DFT results

| Formula | Space group | Case | Theory | Result | expt. |
|---|---|---|---|---|---|
| Co1 Mn2 O6 Te1 | R3 | - | r2SCAN+U | crystal density 5.69 g/cc; formation energy ΔEcp relative to the most competing phases 23 meV per atom | - |
| Co4 Hf1 Ta1 | P4/mmm | spin-restricted | r²SCAN | calculated E_gap 0.00 eV | - |
| MnWO4 | Cmcm | - | r2SCAN+U | maximum local magnetic moment 4.20 Bohr magnetons; magnetisation μ0M 0.00 T; energy of the lowest non-ferromagnetic order relative to the ferromagnetic state -6 meV per magnetic atom | MnWO4 (P2/c): ordered moment = 4.6 μB (for Mn, at a low temperature, by neutron powder diffraction, on a polycrystal) |
| Bi1 Cu1 K2 | Cmcm | - | GGA-PBE | crystal density 4.13 g/cc; formation energy ΔEcp relative to the most competing phases 53 meV per atom; cohesive energy Ec 2.18 eV atom⁻¹ | - |
| Br2 K1 Tl1 | R-3m | - | r2SCAN+rVV10 | magnetization M 0.00 μ_B/atom | - |
| Li1 S2 Sb1 | Pnma | - | GGA-PBE | crystal density 3.51 g/cc; formation energy ΔEcp relative to the most competing phases -18 meV per atom; cohesive energy Ec 3.30 eV atom⁻¹ | - |
| alpha-V2O5 | Pmmn | - | r2SCAN+rVV10 | magnetization M 0.00 μ_B/atom | - |
| C3 Hf2 N2 Ta3 | I4/mmm | - | r²SCAN | crystal density 14.11 g/cc; cohesive energy Ec 8.06 eV atom⁻¹; density of states at the Fermi level 0.32 per eV per atom | - |
| Al3 Be1 Pt1 | P3m1 | - | GGA-PBE | magnetization M 0.00 μ_B/atom | - |
| Co5 Sb3 Sr1 | Cmcm | - | the learned potential PET-OMATPES, at its own relaxed structure and not DFT's | volume V after geometry optimisation with a machine-learned force field 18.27 Å3/atom; formation energy ΔEf with structures relaxed and evaluated by a machine-learned interatomic potential -0.106 eV atom⁻¹; energy relative to competing phases from a machine-learning potential at its own optimized geometries 198 meV per atom | - |
| O'3-sodium nickel oxide | - | j: 0.4, double counting: following, kelvin: 600 | PBEsol+DMFT at 600 K with J = 0.4 eV, paramagnetic | paramagnetic DMFT band gap 0.5 eV; largest long-lived local moment along one axis in paramagnetic DMFT 0.9 Bohr magnetons; largest DMFT instantaneous on-site magnetic moment (z component) 1.25 Bohr magnetons | - |
| Br1 Nb1 Se1 | P-1 | - | r²SCAN | crystal density 5.46 g/cc; formation energy ΔEcp relative to the most competing phases 27 meV per atom; cohesive energy Ec 4.50 eV atom⁻¹ | - |